ordered Li₂Si₀.₅Ge₀.₅O₃ (space group Cm, #8) by HSE06@PBE → calculated bandgap 6.1 eV
MoSSe (space group P3̄m1, #164) by HSE03 → calculated bandgap 0.9 eV [experiment: MoSSe (P3m1): band gap 1.96 eV (film, 1 layer, 13 K, scanning tunnelling spectroscopy)]
Al₆CuRu₂ (space group C2/m, #12), (100) slab, slab thickness = 4.2 Å by r²SCAN → calculated bandgap 0.0 eV
As₂S₃ (space group P2₁/c, #14), two-dimensional crystal, N = 2 layers by HSE → calculated bandgap 2.6 eV [experiment: bulk As2S3 (monoclinic, P21/c): band gap 2.5 eV]
BaO₆PbZr₂ (space group Pmm2, #25) by r²SCAN → calculated bandgap 3.9 eV
ordered LuAl₀.₅Ga₀.₅B₄ (space group Amm2, #38), (010) slab, slab thickness = 13.8 Å by GGA-PBEsol → calculated bandgap 0.0 eV
ordered In₀.₅Al₀.₅Sb₀.₅As₀.₅ (space group P3m1, #156), (112̄0) slab, slab thickness = 6.6 Å by PBEsol0 → calculated bandgap 1.9 eV
ordered NaTa₀.₅Nb₀.₅O₃ (space group R3, #146) by HSE06@PBE → calculated bandgap 4.5 eV
Mg₂N₂Sr (space group P3̄m1, #164), (112̄0) slab, slab thickness = 7.3 Å by PBE0@PBE → calculated bandgap 2.3 eV
ordered Cd₀.₇₅Zn₀.₂₅Se₀.₅Te₀.₅ (space group Cm, #8), (010) slab, slab thickness = 8.9 Å by HSE06@PBE → calculated bandgap 2.1 eV
CN₄Si₂ (space group Aea2, #41), (100) slab, slab thickness = 11.1 Å by PBE0@PBE → calculated bandgap 5.9 eV
B₂Sc, (112̄0)-oriented film, with a thickness of about 11 Å by GGA-PBE → calculated bandgap 0.0 eV